- Sr16Mn7GeMo8O48 [P-1]: r2SCAN+U ΔE<sub>f</sub> -2.61 eV/atom
- Ba<sub>2</sub>O<sub>24</sub>Ti<sub>11</sub> [P-1, #2]: HSE06 volume per atom 12.0 Å3/atom
- MnWO4 [P2/c]: HSE06 ΔE<sub>f</sub> -2.16 eV/atom [experiment: formation enthalpy -1305 kJ/mol (powder, 298.15 K)]
- C<sub>4</sub>Hf<sub>4</sub>N<sub>4</sub>Zr<sub>3</sub> [C2/m, #12], non-spin-polarized: r2SCAN volume per atom 12.9 Å3/atom
- InLuO<sub>3</sub> [P6<sub>3</sub>cm, #185]: an optimally tuned hybrid (PBE-based) short-range HFX fraction α<sub>SR</sub> (tuned) 26.7 %, Wannier spread Ω of the orbital used for tuning 1.15 Å²
- CdRb<sub>2</sub>SnTe<sub>4</sub> [I-42m, #121]: HSE06+D3 net magnetization 0.00 μB/atom
- EuInRh [Pnma, #62], (101) surface: RPBE E<sub>ad</sub> of N using RPBE 0.28 eV
- As<sub>4</sub>Au<sub>2</sub>Sr [Fddd, #70]: r2SCAN bulk modulus B 42 GPa
- Ga<sub>7</sub>Gd<sub>24</sub>O<sub>48</sub>Y [Cm, #8]: r2SCAN (remark: the magnetic order is undecided) net magnetization 0.00 μB/atom
- AgAlMg<sub>2</sub>Te<sub>4</sub> [I-42m, #121]: HSE06 computed minimum vertical gap between the valence and conduction bands 2.63 eV, bandgap calculated with spin–orbit coupling (SOC) 2.40 eV
- orthorhombic chromium molybdate [Pbcn, #60]: r2SCAN+U energy to create one oxygen vacancy on a crystal facet 3.78 eV
- hexagonal indium manganite [P6<sub>3</sub>cm, #185]: r2SCAN+U (remark: the magnetic order is undecided) largest atom-resolved magnetic moment 3.27 μB, saturation magnetisation μ_0M_s 0.27 T, energy advantage of parallel spin alignment over the best alternative arrangement -39 meV per magnetic atom [experiment: ordered moment 3.25 μB (hexagonal manganite, for Mn, 1.5 K, neutron powder diffraction)]
- Cu<sub>4</sub>In<sub>9</sub>Mg<sub>11</sub> [Cmmm, #65]: r2SCAN ΔE<sub>f</sub> -0.11 eV/atom
- Ba<sub>2</sub>MgO<sub>3</sub> [Immm, #71]: HSE06 computed minimum vertical gap between the valence and conduction bands 3.03 eV
- Cs2Te [Pnma]: r2SCAN+rVV10 computed E<sub>gap</sub> 2.36 eV [experiment: band gap 3.3 eV]
- BCuHg<sub>2</sub>S<sub>4</sub> [I-4, #82]: DD-r2SCANH with spin-orbit coupling offset of the lowest direct gap above the band gap computed with DD-r²SCANH 0.00 eV
- L21 GeRu<sub>2</sub>V, (331) surface: r2SCAN γ<sub>surf</sub> 2.08 J/m2
- Mg2CdO3 [Immm]: the study of doping limits (r2SCAN, against HSE06's band edges) VBM-referenced Fermi energy at the hole-doping limit 0.30 eV, n-type Fermi-level limit below E<sub>C</sub> 0.33 eV
- ClHMgS [P6<sub>3</sub>mc, #186]: HSE06 computed E<sub>gap</sub> 4.83 eV
- Ge3TeSe2 [P3m1]: HSE06+D3 computed minimum vertical gap between the valence and conduction bands 0.93 eV, bandgap calculated with spin–orbit coupling (SOC) 0.54 eV, mass per unit volume 5.69 g/cm³, energy relative to the most stable decomposition products 36 meV/atom
- Li<sub>2</sub>Se<sub>3</sub>Sn<sub>2</sub> [C2/m, #12]: HSE06 with spin-orbit coupling E<sub>g</sub>,dir − E<sub>g</sub> (HSE06+SOC) 0.51 eV, HSE06 energy gap without minus with spin-orbit interaction 0.04 eV
- Ga<sub>3</sub>Zr [I4/mmm, #139], (213) surface: r2SCAN workfunction 3.94 eV
- Al<sub>4</sub>Fe<sub>3</sub>Mn<sub>2</sub> [I4/mmm, #139]: r2SCAN bulk modulus B 120 GPa
- As<sub>2</sub>CaNi<sub>2</sub>Zr [P6<sub>3</sub>/mmc, #194], (0001) surface, non-spin-polarized: r2SCAN+rVV10 γ<sub>surf</sub> 1.44 J/m2